Task: estimate the RPBE result for the cubic Fe13Si3 (110) surface (Pm-3m).
Answer: RPBE adsorption energy of O -0.66 eV

Q: What does PBEsol give for tetragonal W3Al (P4/nmm)?
A: The atomic volume is 15 Å^3/atom.

Q: What does r2SCAN give for orthorhombic VWGaB2 (Pmmn)?
A: The computed energy band gap is 0.0 eV.

Q: What does HSE06 give for triclinic PbIn15O24 (P-1)?
A: The computed energy band gap is 1.0 eV.

Q: What does r2SCAN give for orthorhombic WRu2Ir (Pmm2)?
A: The computed energy band gap is 0.0 eV.

Q: What does r2SCAN give for trigonal Sc4MoSnB8Sb (P3m1)?
A: The computed energy band gap is 0.0 eV.

Q: What does r2SCAN give for tetragonal ordered Ga0.75Al0.25P (I-42m)?
A: The E_form is -0.6 eV atom⁻¹.

Task: estimate the r2SCAN result for trigonal Li5B6C6 (P-31m).
Answer: net magnetic moment μ 0.0 μB/atom

Q: What does r2SCAN give for Sr2PbBi2Si3O12 (P-1)?
A: The density is 5.98 g/cm3, the signed distance to the hull of all other phases (positive above) is 22 meV atom⁻¹ and the cohesive energy is 5.49 eV atom⁻¹.

Task: estimate the r2SCAN result for ScNi3 (P63/mmc).
Answer: bulk modulus B0 154 GPa

Task: estimate the r2SCAN+U result for monoclinic Ca2FeScO6 (P21/c).
Answer: atomic volume 11 Å^3/atom

Task: estimate the HSE06 result for triclinic Li4WO5 (P-1).
Answer: computed energy band gap 5.1 eV
Experiment gives it an optical gap of 4.12 eV (powder, absorption onset in UV-Vis diffuse reflectance).